DFT results

[WC] Cl6 Cu2 Mo1, neutral Cu vacancy defect in a sheet, simulation box of 36 atoms: total magnetic moment per cell = 7 μ_B, highest spin moment of any atom = 1.815 μ_B
[GGA-PBEsol] CuMnSnSe4 in Imma: D(E) averaged from about 0.4 eV below to about 0.4 eV above E_F = 0.386 states/eV per atom, spin polarization near E_F = -4.26 %, highest spin moment of any atom = 3.068 μ_B
[PBEsol+DMFT] InCr3VTe8 in R3m: largest long-lived d-shell local moment in the paramagnetic state = 3.373 μ_B, instantaneous d-shell moment (maximum over sites) = 3.590 μ_B
[r2SCAN+rVV10] Ca1 Ni4 Sn2 in No. 140, substitutional Fe on the Ni site, substitution level 1/16 (remark: doubtful): total magnetic moment per cell = 3.786 μ_B
[SG4] (010)-oriented Hg1 Mg1 S3 Zn1 surface in No. 44, slab thickness = 6.0 Å: calculated E_g^dir = 1.674 eV
[r²SCAN] S1 Sb6 Te8, neutral Te vacancy defect (site 2 of 3) in a sheet, simulation box of 30 atoms (remark: doubtful): conduction band minimum below the vacuum level = 4.3 eV
[HSE] Au1 Na2 O2 Rb1 in No. 58: length of lattice vector a = 5.627 Å, b-axis length = 10.12 Å, cell parameter along the c axis = 4.038 Å, crystallographic density D_x = 5.204 g/cm3, mean distance to the closest neighbouring atom = 2.255 Å, shortest interatomic distance d_min = 2.003 Å [measured: a = 5.59, b = 9.928, c = 4.086 Å (diffraction, on the paper's own axes)]
[r2SCAN-L] B4 Mn1 W1 in No. 11: calculated band gap = 0.0 eV
[r2SCAN+SOC] Ni3Sn-type La3Al in P63/mmc, (0001) surface, 8.1 Å film: surface energy σ = 0.9 J/m^2
[OFR2] Co1 Ge2 Mo2 Ni1 in No. 26: D(E) averaged from about 0.4 eV below to about 0.4 eV above E_F = 0.800 states/eV per atom
[r²SCAN] A15 niobium-germanium, substitutional Ti on the Ge site, substitution level 1/8: substitutional energy = 0.7 eV
[DFT-LDA] (11-20)-oriented Ag1 Se2 Y1 surface in No. 164, slab thickness = 16.1 Å (remark: doubtful: it includes the strain energy of another functional's geometry): surface energy σ = 0.7 J/m^2
[DFT-LDA] Hg2 S3 Te1 Zn2 in No. 6, substitutional Sb on the Te site (next to 3 Hg and 1 Zn), substitution level 1/4 (remark: doubtful: it includes the strain energy of another functional's geometry): substitutional energy = 0.7 eV
[HSE] (101)-oriented Ba5 Mg1 Sr4 surface in No. 123, slab thickness = 8.6 Å: calculated band gap = 0.0 eV
[GGA-PBEsol] C1 N3 Ti2 V2 in No. 166: ΔE_f = -1.3 eV per atom
[GGA-PBEsol] Ag1 In1 Sr3 in No. 63: D(E) averaged from about 0.2 eV below to about 0.2 eV above E_F = 0.835 states/eV per atom, polycrystalline shear modulus in the Voigt-Reuss-Hill approximation = 12.43 GPa, aggregate Young's modulus Y (VRH) = 31.73 GPa, ν_VRH = 0.276, longitudinal wave speed c_L in a polycrystal = 2.933 km s⁻¹, transverse sound velocity v_t of the polycrystalline aggregate = 1.632 km s⁻¹
[r²SCAN] Au1 Co1 Cu1 Sn3 in No. 164: D(E) averaged from about 0.4 eV below to about 0.4 eV above E_F = 0.482 states/eV per atom
[PET-OMat-S (machine-learned potential)] Ca5Ag4Zn in P4/mmm, (101) surface, 3.6 Å film: surface energy σ = 0.7 J/m^2
[r²SCAN] VRu3Si2 in P4/mmm, (110) surface, 8.2 Å film: calculated band gap = 0.0 eV
[GGA-PBEsol] ZrTiPd in P4/nmm, (001) surface, 10.5 Å film: D(E) averaged from about 0.2 eV below to about 0.2 eV above E_F = 1.869 states/eV per atom
[r²SCAN] Ag1 Cr1 F1 O3 in No. 12, substitutional N on the O site (1-fold site), doped with 16.7% nitrogen: calculated largest spacing between adjacent energy levels near the Fermi level = 0.796 eV, calculated energy gap between occupied and unoccupied states = 0.513 eV
[PBEsol+DMFT] (100)-oriented orthorhombic GdTiO3 surface, slab thickness = 11.2 Å: largest long-lived d-shell local moment in the paramagnetic state = 0.771 μ_B, instantaneous d-shell moment (maximum over sites) = 1.350 μ_B
[EAM (force field)] Pd4 Ti1 in No. 87: polycrystalline shear modulus in the Voigt-Reuss-Hill approximation = 35.62 GPa, aggregate Young's modulus Y (VRH) = 99.07 GPa, stiffness matrix element C11 = 190.9 GPa, stiffness matrix element C12 = 125.7 GPa, stiffness matrix element C13 = 138.3 GPa, stiffness matrix element C33 = 172.8 GPa
[GGA-PBEsol] Al4 Cu1 Ru3 in No. 123, neutral Ru vacancy defect (site 3 of 3), simulation box of 32 atoms: D(E) averaged from about 0.4 eV below to about 0.4 eV above E_F = 0.391 states/eV per atom
[LDA+U] Cl2 Cu2 O5 Te2 in No. 81 (remark: not the ground state; doubtful): calculated largest spacing between adjacent energy levels near the Fermi level = 1.221 eV
[r²SCAN] Br6 In1 Sc1 Tl2 in No. 146, substitutional Se on the Br site (site 2 of 2), substitution level 1/18: total magnetic moment per cell = 1 μ_B, highest spin moment of any atom = 0.264 μ_B
[EAM (force field)] Ni3 Pt4 Ta2 in No. 12: lowest ω_opt(Γ) (< 0 if imaginary) = 59.54 cm-1
[HSEsol] (100)-oriented Cu1 Ni1 P2 Sr1 surface in No. 119, slab thickness = 10.0 Å (remark: doubtful): vacuum work function = 3.5 eV
[HSE] fergusonite lanthanum niobate, substitutional Au on the Nb site, substitution level 1/4 (remark: doubtful: the cells may differ in a second way, such as a distortion that only some of them made, so their differences needn't come from the stated change): substitutional energy = 13.0 eV
[HSE12s] F2 Mn1 S6 in No. 12 (remark: not the ground state): average electron effective mass = 1.03 m0
[GGA-PBEsol] Mn3Si (trimanganese silicide) in No. 59, (100) slab, slab thickness = 8.2 Å (remark: doubtful): surface energy σ = 2.3 J/m^2
[r²SCAN] Al1 Ba1 Ca1 Cu1 in No. 160, substitutional In on the Al site, substitution level 1/7: D(E) averaged from about 0.4 eV below to about 0.4 eV above E_F = 0.853 states/eV per atom